DFT results

1. La2S3 (lanthanum sulfide) [R-3c, #167]: DFT (PBEsol) single-crystal elastic constant C44 17.65 GPa, Poisson's ratio (Voigt–Reuss–Hill average) 0.366, isotropic aggregate V_P 4.301 km/s, isotropic aggregate V_S 1.976 km/s, Debye temperature from elastic wave velocities 217.0 K [observed: La2S3 (I-43d): Debye temperature = 320 K (calorimetric, adiabatic calorimetry)]
2. Ga2Cu2NiPdZr2 [P-4m2, #115], aluminum atom occupying a gallium lattice site (Al_Ga), site fraction 1/8: HSE06 hybrid DFT substitutional energy -0.19 eV
3. Ti6Pt7Al16 [Fm-3m], Pd substituting for Pt (site 1 of 2), 1 in 7: PET-OMat-S (machine-learned potential) substitutional energy 0.77 eV
4. Ir3Mo [P63/mmc, #194], silver atom occupying an iridium lattice site (Ag_Ir), site fraction 1/18: PET-MAD-S 1.6 (machine-learned potential) substitutional energy 2.14 eV
5. Al4W [Cm, #8], gallium atom occupying an aluminum lattice site (Ga_Al) (site 4 of 7), site fraction 1/24: SCAN mean density of states in a window of roughly ±0.4 eV centred on E_F 0.312 states/eV per atom
6. Ni2Co3Rh [P3m1, #156], (11-20) surface plane, 5.1 Å thin film: HSE06 hybrid DFT calculated VBM–CBM gap 0.00 eV
7. ordered SiSbTe1.5S1.5 [P1, #1]: HSE06+D3(BJ) calculated VBM–CBM gap 1.13 eV
8. MnMoNbTa [P4mm, #99], (110) surface plane, 6.6 Å thin film: HSE06 hybrid DFT (remark: doubtful: the cells may be in different spin or electronic states, so their differences needn't come from the stated change) total magnetic moment per atom 0.62 μB per atom